Formula, Space group, System, experiment, Method, Remark, Result
In8Te2Se3S3, Pm, +0.5% (001) biaxial strain, -, PBE+D3(BJ), -, computed smallest direct gap 0.361 eV
Sc2PCl3, P4/mmm, -, -, PW91, -, lowest optical phonon at the zone centre (negative if imaginary) 75.14 cm⁻¹
ScIn2GaO6, R3, +1.5% biaxial strain in the (0001) plane, -, MACE-MPA-0 (machine-learned potential), -, "energy relative to the unstrained cell 5.418 meV/atom; mean in-plane stress, positive in tension 4.789 GPa"
Sr2SnHfO6, P4/mmm, -, -, TPSS, doubtful: it includes the strain energy of another functional's geometry, formation energy -2.86 eV per atom
In2Ga2SSe3, P3m1, -2% (0001) biaxial strain, -, PBE+D3(BJ), -, strain normal to the (0001) plane 1.278 %
samarium monotelluride, Fm-3m, -, -, DFT-PBE, -, net magnetic moment 2.97 μB per atom
rocksalt indium(III) nitride, Fm-3m, initial structure: rock salt, -, DFT-PBE, -, density of states within about 0.4 eV of the Fermi level 0.039 states/eV per atom; energy relative to the zinc blende structure 204.5 meV/atom
antiperovskite Sc3BPb, -, -, -, DFT (LDA), -, bulk modulus 89 GPa
Fe3Ni3C2, C2, -, -, PET-OMat-S (machine-learned potential), -, lowest optical phonon at the zone centre (negative if imaginary) 134.3 cm⁻¹
TiIrSi2, P21/m, +2% (001) biaxial strain, -, DFT-r2SCAN, -, "density of states within about 0.2 eV of the Fermi level 0.460 states/eV per atom; energy relative to the unstrained cell 8.706 meV/atom; mean in-plane stress, positive in tension 5.022 GPa"
rutile ZnF2, P42/mnm, -, -, DFT-PBE, -, static dielectric constant 8.3
rutile GeO2, P42/mnm, started as Pnnm, volume = 9.26 Å³/atom (diffraction), PBE+D3(BJ), -, volume 9.6 Å³ per atom
OsAl2, I4/mmm, +0.8% biaxial strain in the (001) plane, -, HSE06+D3(BJ)+SOC, -, computed smallest direct gap 1.888 eV
MnFeRuNi5, Pmm2, -, -, DFT-PBEsol, -, formation energy -0.01 eV per atom
Ba2OSe, P3m1, on the lattice of Ba2OTe, -, DFT-PBE, -, mean distance to the nearest neighbour 2.833 Å; mean distance from the Se site to its 4 nearest neighbours 3.181 Å
NaLiS2, P3m1, -, -, PBEsol+D3(BJ), -, formation energy -1.02 eV per atom
Li2Ag2Sn2Sb3As, Fmm2, -, -, SCAN, -, density of states within about 0.2 eV of the Fermi level 0.172 states/eV per atom
Al5GaAs4Sb2, P1, -1% (100) biaxial strain, -, DFT-PBE, -, lattice constant a 7.236 Å; lattice constant b 7.152 Å; lattice constant c 7.152 Å; density 4.092 g/cm³; mean distance to the nearest neighbour 2.508 Å; shortest distance from As to its first shell of neighbours 2.479 Å
FeB-type TiSi, Pnma, -1% uniaxial strain along [010], -, DFT-PBE, -, density of states within about 0.2 eV of the Fermi level 0.295 states/eV per atom
zircon-type ScPO4, I41/amd, -, volume = 10.50 Å³/atom (diffraction), DFT-PBEsol, -, volume 10.5 Å³ per atom
IrRh, P-3m1, -, -, DFT-PBE, -, density of states within about 0.2 eV of the Fermi level 1.439 states/eV per atom
Li2TaNbSe6, R3, -, -, HSE06@PBE, -, computed band gap 1.11 eV
ordered Ta0.5Nb0.5N, C2/m, "ε_[100] = -0.8%, uniaxial", -, DFT-r2SCAN, -, longest distance from N to its first shell of neighbours 2.365 Å; mean transverse strain 0.268 %
ordered Mg0.5Zn0.5O, P3m1, -0.75% (11-20) biaxial strain, -, rigid-ion Morse (force field), -, volume 11.8 Å³ per atom